{"compound": "Na3MoO4Cl", "space_group": "#129", "method": "rVV10", "formation energy [eV atom⁻¹]": -2.19}
{"compound": "eta-carbide-type Ti4Ni2O", "method": "BEEF-vdW", "B0 [GPa]": 167}
{"compound": "strontium thiogallate", "space_group": "#70", "experiment": "a = 12.222, b = 20.501, c = 20.843 Å (orthorhombic layered, single crystal, 293 K, Fddd setting, single-crystal XRD, on the paper's own axes)", "method": "r2SCAN0", "a-axis length [Å]": 12.208, "unit cell dimension b [Å]": 20.548, "lattice parameter c [Å]": 21.004}
{"compound": "antifluorite magnesium germanide", "method": "r2SCAN", "mean atomic volume [Å³ per atom]": 21.5}
{"compound": "gallium tribromide", "space_group": "#14", "experiment": "GaBr3 (phase not stated): formation enthalpy = -1.002 eV/atom (298 K)", "method": "vdW-DF-cx", "formation energy [eV atom⁻¹]": -0.77}
{"compound": "pyrite-type zinc disulfide", "system": "single point on the r2SCAN geometry", "experiment": "band gap = 2.7 eV", "method": "HSE06", "calculated band gap [eV]": 2.50}
{"compound": "Tl2SnS3 (thallium tin sulfide)", "space_group": "#12", "method": "vdW-DF3-opt2", "formation energy [eV atom⁻¹]": -0.43}
{"compound": "full-Heusler Co2TiSi", "experiment": "formation enthalpy = -245.6 kJ/mol (powder, 298 K, high-temperature direct synthesis calorimetry)", "method": "revTPSS", "formation energy [eV atom⁻¹]": -0.77}
{"compound": "scheelite calcium tungstate", "experiment": "bulk modulus = 76.5 GPa (scheelite, single crystal, 298 K, adiabatic)", "method": "optB88-vdW", "B0 [GPa]": 83}
{"compound": "Sr4V2O4(Se2O5)(SeO3)4", "space_group": "#43", "system": "single point on the r2SCAN geometry", "experiment": "band gap = 2.66 eV (powder, UV-vis diffuse reflectance)", "method": "PBE0", "calculated smallest direct gap [eV]": 4.92}
{"compound": "Rh", "space_group": "Fm-3m", "experiment": "C44 = 184 GPa (single crystal)", "method": "HSEsol", "stiffness matrix element C33 [GPa]": 515, "stiffness matrix element C44 [GPa]": 225, "stiffness matrix element C66 [GPa]": 225}
{"compound": "gold monoselenide", "space_group": "#12", "experiment": "a = 8.355, b = 3.663, c = 6.262 Å (X-ray diffraction, on the paper's own axes)", "method": "PBEsol", "a-axis length [Å]": 7.832, "unit cell dimension b [Å]": 3.734, "lattice parameter c [Å]": 6.451, "lattice angle β [degrees]": 109.58}
{"compound": "Re2P (rhenium phosphide)", "space_group": "#62", "experiment": "a = 5.54, b = 2.939, c = 10.04 Å (diffraction, on the paper's own axes)", "method": "PBE", "a-axis length [Å]": 5.566, "unit cell dimension b [Å]": 2.956, "lattice parameter c [Å]": 10.108}
{"compound": "K2NiF4-type strontium orthotitanate", "method": "vdW-DF-cx", "calculated smallest direct gap [eV]": 2.16}
{"compound": "zinc-blende copper(I) bromide", "experiment": "zone-centre TO phonon = 125 cm⁻¹ (zincblende)", "method": "r2SCAN", "TO phonon frequency at Γ [cm^-1]": 132}
{"compound": "monazite neodymium phosphate", "experiment": "volume = 12.14 Å³/atom (diffraction)", "method": "revPBE", "mean atomic volume [Å³ per atom]": 13.0}
{"compound": "lithium zinc nitride", "space_group": "#216", "experiment": "band gap = 1.98 eV (photoacoustic spectroscopy)", "method": "rVV10", "calculated smallest direct gap [eV]": 0.42}
{"compound": "corundum-type Mg4Nb2O9", "method": "PBEsol", "remark": "of the electrons alone, at long wavelengths", "optical index n": 2.02, "n_max − n_min": 0.0204}
{"compound": "L12 CrPt3", "space_group": "Pm-3m", "experiment": "volume = 14.52 Å³/atom (diffraction)", "method": "r2SCAN+D3", "mean atomic volume [Å³ per atom]": 14.6}
{"compound": "SiP2O7", "space_group": "Pa-3", "method": "PBEsol", "formation energy [eV atom⁻¹]": -2.36}
{"compound": "Na2O2", "space_group": "P-62m", "method": "r2SCAN0", "calculated smallest direct gap [eV]": 5.67}
{"compound": "copper metaborate", "space_group": "#122", "method": "PBEsol", "spin moment at the Cu site [μ_B]": 0.63}
{"compound": "Cu3Au-type ScPt3", "experiment": "a = 3.958 Å (ordered Cu3Au type)", "method": "PBEsol", "a-axis length [Å]": 3.951}
{"compound": "cattierite (cobalt disulfide)", "experiment": "formation enthalpy = -0.484 eV/atom (298 K)", "method": "r2SCAN+rVV10", "formation energy [eV atom⁻¹]": -0.50}